B1 AlN | r2SCANh | calculated smallest direct gap 7.165 eV; vs lab value: AlN (F-43m): smallest direct gap 5.93 eV (film, spectroscopic ellipsometry)
ordered Al$_{2}$S$_{1.5}$Se$_{1.5}$ in No. 10, under uniaxial strain of -0.75% in the [100] direction | HSE06@PBE | calculated smallest direct gap 1.329 eV
Bi2FeAlO6 in R3 | MACE-MPA-0 (machine-learned potential) (remark: not the ground state) | elastic stiffness constant C$_{44}$ 41.17 GPa | Poisson's ratio ν$_{H}$ in the Hill approximation 0.299 | polycrystalline longitudinal sound velocity 4.592 km/s | S-wave velocity of the polycrystalline material 2.456 km/s | elastic Debye temperature θ$_{D}$ 353.3 K
SnPbSe$_{2}$ in No. 166 | DFT-PBEsol | elastic stiffness constant C$_{44}$ 50.02 GPa
HfMn$_{3}$K$_{2}$F$_{12}$ in No. 166 | DFT-r2SCAN | maximum site-projected spin moment 4.620 Bohr magnetons
CuAuO2 in R-3m, at 6 GPa | DFT-PBE | cell length a 2.991 Å | lattice constant c 18.20 Å | crystal density 10.33 g/cm3 | mean distance to the closest neighbouring atom 2.007 Å
ordered Hf$_{0.5}$Ti$_{0.5}$S$_{2}$ in No. 10, shear strain of +2.25% between the [010] and [001] directions | DFT (LDA) | calculated band gap E$_{g}$ 0.00 eV
GeTiO$_{4}$ in No. 216 | DFT (LDA) | calculated smallest direct gap 4.293 eV
Ta$_{2}$PbLi$_{2}$O$_{7}$ in No. 139 | MACE-MPA-0 (machine-learned potential) | bulk modulus B 114 GPa
TaW2MoN4 in P3m1, +2.4% biaxial strain in the (0001) plane | PW91 | density of states within about 0.2 eV of the Fermi energy 0.719 states/eV per atom
ZnMg$_{2}$O$_{3}$ in No. 164, under uniaxial strain of +1% in the [0001] direction | DFT-PBEsol | effective mass of electrons 0.29 m₀
Na6S2HCl in C2 | DFT-PBEsol | mean first-shell distance ⟨R⟩ for the Na site 2.558 Å
OsS$_{2}$ in No. 205, same cell size and shape as OsSe$_{2}$ | DFT-PBEsol | mean distance to the closest neighbouring atom 2.471 Å | mean bond length between the S site and its 4 nearest neighbours 2.473 Å
AlScO$_{3}$ in No. 155, under an applied pressure of 2 GPa | revPBE (remark: doubtful) | orientationally averaged effective hole mass (harmonic average) 1.248 m₀
Cr$_{4}$ZnCoO$_{8}$ in No. 216 | mBJ | maximum site-projected spin moment 2.802 Bohr magnetons
ordered Si$_{0.5}$Ge$_{0.3}$Sn$_{0.2}$ in No. 160, under uniaxial strain of -1.2% in the [0001] direction | DFT-PBEsol | calculated band gap E$_{g}$ 0.00 eV
Pb$_{2}$Ni$_{3}$Pt$_{3}$ in No. 115 | DFT-PBEsol (remark: doubtful) | density of states within about 0.2 eV of the Fermi energy 0.379 states/eV per atom
B$_{2}$NAs in No. 187 | rev-vdW-DF2 (remark: doubtful) | lattice constant c 6.713 Å
InGaO3 in R3c, +3% biaxial strain in the (0001) plane | HSE06@PBE | calculated smallest direct gap 2.943 eV; vs lab value: unstrained InGaO3 (β-Ga2O3 type, C2/m): band gap 3.3 eV (approximate)
Cu$_{7}$AgO$_{4}$ in No. 10, +0.75% (010) biaxial strain | DFT-PBE | calculated smallest direct gap 0.562 eV
MgMnTe2 in P-3m1 | PET-OMat-S (machine-learned potential) (remark: not the ground state) | atomic volume 25.8 Å^3/atom
ordered NiGe$_{0.5}$Si$_{0.5}$ in No. 4, +0.5% (001) biaxial strain | DFT-r2SCAN | calculated band gap E$_{g}$ 0.00 eV
CdCuS2 in R3m | MACE-MPA-0 (machine-learned potential) | elastic stiffness constant C$_{44}$ 13.10 GPa | Poisson's ratio ν$_{H}$ in the Hill approximation 0.368 | polycrystalline longitudinal sound velocity 4.250 km/s | S-wave velocity of the polycrystalline material 1.944 km/s | elastic Debye temperature θ$_{D}$ 233.3 K
delafossite InCuO$_{2}$ in No. 166, +0.8% (10-10) biaxial strain | DFT-PBE | cell length a 3.347 Å | lattice constant c 17.66 Å | crystal density 6.068 g/cm3 | mean distance to the closest neighbouring atom 1.949 Å | shortest center-to-vertex distance in the In coordination polyhedron 2.211 Å | longest In–neighbour distance in the first coordination sphere 2.226 Å; vs lab value: unstrained InCuO2 (delafossite, R-3m): a = 3.292, c = 17.388 Å
WNb in No. 65, +1.5% strain along [010], no Poisson relaxation | DFT-r2SCAN | density of states within about 0.2 eV of the Fermi energy 0.668 states/eV per atom | average Fermi velocity 7.086 10⁵ m/s | E$_{strain}$ 3.486 meV/atom | uniaxial tensile stress (negative in compression) 4.205 GPa
VTaLi$_{2}$O$_{6}$ in No. 146 | PET-OMat-S+D3(BJ) (machine-learned potential) | atomic volume 10.0 Å^3/atom
ordered In$_{0.75}$Ga$_{0.25}$P in No. 38, +1.5% (001) biaxial strain, out-of-plane dimension fixed | DFT (LDA) | effective mass of electrons 0.04 m₀
FeGaO$_{3}$ in No. 148, under uniaxial strain of -4.5% in the [1-100] direction | DFT-PBEsol (remark: doubtful) | calculated smallest direct gap 0.688 eV; vs lab value: FeGaO3 (rhombohedral, R3c): band gap 2.26 eV (film, nanostructure, UV-vis absorption)
WTiO$_{5}$ in No. 31 | DFT-PBEsol | atomic volume 13.1 Å^3/atom
monoclinic Pt2Ru2GeSi3 in Pm, No. 6, (001) biaxial strain, ε = -3% | DFT-r2SCAN | longest Si–neighbour distance in the first coordination sphere 2.731 Å | ε$_{⊥}$ (normal to the (001) plane) 2.726 %
MgZnF4 in P-421m, +2% biaxial strain in the (001) plane | DFT-PBE | atomic volume 12.1 Å^3/atom
FeO in No. 225 | DFT-PBEsol | net magnetic moment μ 2.00 μB/atom